{"compound": "Cs2KInH4", "space_group": "Cm", "method": "EV93", "average electronic part of the relative permittivity": 3.703, "zero-frequency electronic refractive index (directional average)": 1.924}
{"compound": "CuAlSiTe4", "space_group": "I-4, tetragonal", "method": "PBEsol", "remark": "doubtful", "average electronic part of the relative permittivity": 10.93, "zero-frequency electronic refractive index (directional average)": 3.305}
{"compound": "ScNbF8", "space_group": "Amm2, orthorhombic", "method": "N12", "average electronic part of the relative permittivity": 2.735, "zero-frequency electronic refractive index (directional average)": 1.654}
{"compound": "Rb3AgH4", "space_group": "Imm2, orthorhombic", "method": "HLE16", "average electronic part of the relative permittivity": 2.866, "zero-frequency electronic refractive index (directional average)": 1.693}
{"compound": "ordered Al0.75In0.25SF", "space_group": "P3m1, trigonal", "method": "GAM", "average electronic part of the relative permittivity": 3.396, "zero-frequency electronic refractive index (directional average)": 1.843, "birefringence Δn (n_e − n_o)": -0.346}
{"compound": "LuSbO3", "space_group": "R3m, rhombohedral", "method": "r²SCAN", "average electronic part of the relative permittivity": 3.837, "zero-frequency electronic refractive index (directional average)": 1.959, "birefringence Δn (n_e − n_o)": -0.068}
{"compound": "LiAgGa2Se4", "space_group": "I-4, tetragonal", "method": "PBEsol", "remark": "doubtful", "average electronic part of the relative permittivity": 7.510, "zero-frequency electronic refractive index (directional average)": 2.740}
{"compound": "KF", "space_group": "Fm-3m, cubic", "method": "PBEsol", "average electronic part of the relative permittivity": 2.021, "zero-frequency electronic refractive index (directional average)": 1.421, "birefringence Δn (n_e − n_o)": 0.000, "observed": "electronic permittivity 1.86, refractive index 1.35 (cubic, at 589 nm)"}
{"compound": "MgPb2SnS4", "space_group": "C2/m, monoclinic", "method": "r²SCAN", "remark": "doubtful", "average electronic part of the relative permittivity": 11.88, "zero-frequency electronic refractive index (directional average)": 3.446}
{"compound": "BaCdAsF", "space_group": "P4/nmm, tetragonal", "system": "+1.5% axial strain in the [001] direction", "method": "PBEsol", "remark": "doubtful", "average electronic part of the relative permittivity": 8.601, "zero-frequency electronic refractive index (directional average)": 2.933}
{"compound": "CsBH2F2", "space_group": "P-4m2", "system": "Pmm2 order with 67% unlike pairs", "method": "PBEsol", "average electronic part of the relative permittivity": 2.128, "zero-frequency electronic refractive index (directional average)": 1.459, "birefringence Δn (n_e − n_o)": -0.004}
{"compound": "TlNbF8", "space_group": "Amm2, orthorhombic", "system": "in the unit cell of ScNbF8", "method": "N12", "average electronic part of the relative permittivity": 3.073, "zero-frequency electronic refractive index (directional average)": 1.753}
{"compound": "KBaBi", "space_group": "F-43m, cubic", "method": "SOGGA", "remark": "doubtful", "average electronic part of the relative permittivity": 6.990, "zero-frequency electronic refractive index (directional average)": 2.644}
{"compound": "GaP", "space_group": "R-3m, rhombohedral", "system": "[11-20]–[1-100] shear strain: +4.5%", "method": "PBEsol", "remark": "doubtful", "average electronic part of the relative permittivity": 12.74, "zero-frequency electronic refractive index (directional average)": 3.570, "observed": "unstrained GaP (F-43m): electronic permittivity 9.11, refractive index 3.45 (at 560 nm)"}
{"compound": "SrGe2Te3", "space_group": "Immm, orthorhombic", "method": "PBEsol", "remark": "doubtful", "average electronic part of the relative permittivity": 25.78, "zero-frequency electronic refractive index (directional average)": 5.077}
{"compound": "AlGa2N3", "space_group": "Cmc21", "system": "on the lattice of AlIn2N3", "method": "PBEsol", "remark": "doubtful", "average electronic part of the relative permittivity": 6.666, "zero-frequency electronic refractive index (directional average)": 2.582}
{"compound": "Mg4CdHgS6", "space_group": "P2/m", "method": "PBEsol", "remark": "doubtful", "average electronic part of the relative permittivity": 7.229, "zero-frequency electronic refractive index (directional average)": 2.689}
{"compound": "KLiNb2S6", "space_group": "R3", "method": "AK13", "average electronic part of the relative permittivity": 6.296, "zero-frequency electronic refractive index (directional average)": 2.509}
{"compound": "ordered HfGe0.5Si0.5O4", "space_group": "P-4m2, tetragonal", "system": "under biaxial strain of +1.5% in the (001) plane", "method": "PBEsol", "average electronic part of the relative permittivity": 4.065, "zero-frequency electronic refractive index (directional average)": 2.016, "birefringence Δn (n_e − n_o)": 0.019}
{"compound": "SrC2", "space_group": "C2/m, monoclinic", "method": "PBEsol", "average electronic part of the relative permittivity": 3.707, "zero-frequency electronic refractive index (directional average)": 1.925}
{"compound": "ordered Mg0.25Cd0.5Zn0.25Se", "space_group": "P-42m, tetragonal", "method": "PBEsol", "remark": "doubtful", "average electronic part of the relative permittivity": 6.865, "zero-frequency electronic refractive index (directional average)": 2.620}
{"compound": "BeZn3SeTe3", "space_group": "Amm2, orthorhombic", "method": "PBEsol", "remark": "doubtful", "average electronic part of the relative permittivity": 8.334, "zero-frequency electronic refractive index (directional average)": 2.887}
{"compound": "ordered Mg0.25Zn0.75O", "space_group": "Pm, monoclinic", "method": "PBEsol", "remark": "doubtful", "average electronic part of the relative permittivity": 4.412, "zero-frequency electronic refractive index (directional average)": 2.100}
{"compound": "Au3VSSe3", "space_group": "R3m, rhombohedral", "method": "PBEsol", "remark": "doubtful", "average electronic part of the relative permittivity": 10.14, "zero-frequency electronic refractive index (directional average)": 3.184}
{"compound": "Mg2NaAlSe4", "space_group": "I-42m, tetragonal", "method": "EV93", "average electronic part of the relative permittivity": 4.272, "zero-frequency electronic refractive index (directional average)": 2.067, "birefringence Δn (n_e − n_o)": 0.007}
{"compound": "AgVF6", "space_group": "R-3, rhombohedral", "method": "PBEsol", "remark": "doubtful", "average electronic part of the relative permittivity": 5.691, "zero-frequency electronic refractive index (directional average)": 2.386}
{"compound": "BaGeBr6", "space_group": "Fm-3m, cubic", "method": "PBEsol", "remark": "doubtful", "average electronic part of the relative permittivity": 3.459, "zero-frequency electronic refractive index (directional average)": 1.860}
{"compound": "CFN", "space_group": "I4mm, tetragonal", "method": "N12", "average electronic part of the relative permittivity": 1.851, "zero-frequency electronic refractive index (directional average)": 1.361, "birefringence Δn (n_e − n_o)": 0.207}
{"compound": "Mg2Ta2O7", "space_group": "C2/m", "method": "AK13", "average electronic part of the relative permittivity": 3.126, "zero-frequency electronic refractive index (directional average)": 1.768}
{"compound": "Tl3AsSe3", "space_group": "R3m", "system": "+1.5% uniaxial strain along [1-100]", "method": "PBEsol", "remark": "doubtful", "average electronic part of the relative permittivity": 14.50, "zero-frequency electronic refractive index (directional average)": 3.808, "observed": "unstrained Tl3AsSe3 (R3m): refractive index 3.15 (single crystal, at 3390 nm, light polarisation listed as perpendicular, [100] acoustic wave)"}
{"compound": "Cs2PoI6", "space_group": "Fm-3m, cubic", "method": "PBEsol", "average electronic part of the relative permittivity": 5.514, "zero-frequency electronic refractive index (directional average)": 2.348, "birefringence Δn (n_e − n_o)": 0.000}
{"compound": "zincblende AlAs", "method": "r²SCAN", "average electronic part of the relative permittivity": 8.209, "zero-frequency electronic refractive index (directional average)": 2.865, "birefringence Δn (n_e − n_o)": 0.000, "observed": "electronic permittivity 8.16 (sphalerite, extrapolated to high frequency), refractive index 3.178 (zincblende, at 573 nm)"}